Experiment gives LiCoO2 (R-3m) a formation enthalpy of -679.6 kJ/mol, or -1.761 eV/atom (powder, 300 K). According to r2SCAN+U, LiCoO2 (I41/amd) (no spin) has an E_f of -1.6 eV atom⁻¹.
At the r²SCAN level, ReAgBa2O6 (C2/m, monoclinic) shows an E_f of -2.2 eV atom⁻¹.
At the r2SCAN+rVV10 level, PbSeBr6 (R-3, rhombohedral) shows an E_f of -0.4 eV atom⁻¹.
According to r2SCANh, ZnNaN (Cmme, orthorhombic) has an E_f of -0.1 eV atom⁻¹.
According to r²SCAN, Al2NaF7 (Imma, orthorhombic) has a G of 50.5 GPa and an elastic modulus (E) of 123 GPa.
At the HSE06 level, NbCaSr2N3 (P2_1/m, monoclinic) shows a calculated energy gap of 1.5 eV.
At the a test of r2SCAN's magnetic order (no splitting calculated) level, zincochromite (zinc chromite) shows a mean AM spin splitting at the HSE06 level of 0.000 eV.
At the r2SCAN+rVV10 level, NiRb2Br6 (P2_1/m, monoclinic) shows a crystal density of 3.85 g cm⁻³, a decomposition energy ΔEd (compound minus competing phases) of 36 meV atom⁻¹ and a cohesive energy per atom of 2.84 eV atom⁻¹.
According to r²SCAN, Cs2Se (cesium selenide) (Fm-3m, cubic) has a calculated Eg^dir of 2.69 eV.
According to PBE, NbBiO3Se (P2_1/m, monoclinic) has an E_f of -1.8 eV atom⁻¹.
At the r2SCAN+U level, CsCuCoF6 (C2/c) shows an E_f of -2.3 eV atom⁻¹.
At the r²SCAN level, Na4Ti3O6 (R-3m) shows a volume of 12 Å³/atom.
According to r²SCAN, PtRuHf2 (Fm-3m, cubic) has an E_f of -0.8 eV atom⁻¹.
According to PBE, Ni5BSe2 (I4/mcm) has a crystal density of 7.82 g cm⁻³, a decomposition energy ΔEd (compound minus competing phases) of 210 meV atom⁻¹, a cohesive energy per atom of 4.48 eV atom⁻¹ and a density of states at the Fermi level of 0.54 per eV per atom.
According to HSE06, PtCu2Cl6 (C2/m, monoclinic) has a calculated Eg^dir of 2.19 eV.
At the r²SCAN level, PtKrF6 (P-1, triclinic) shows an E_f of -1.1 eV atom⁻¹.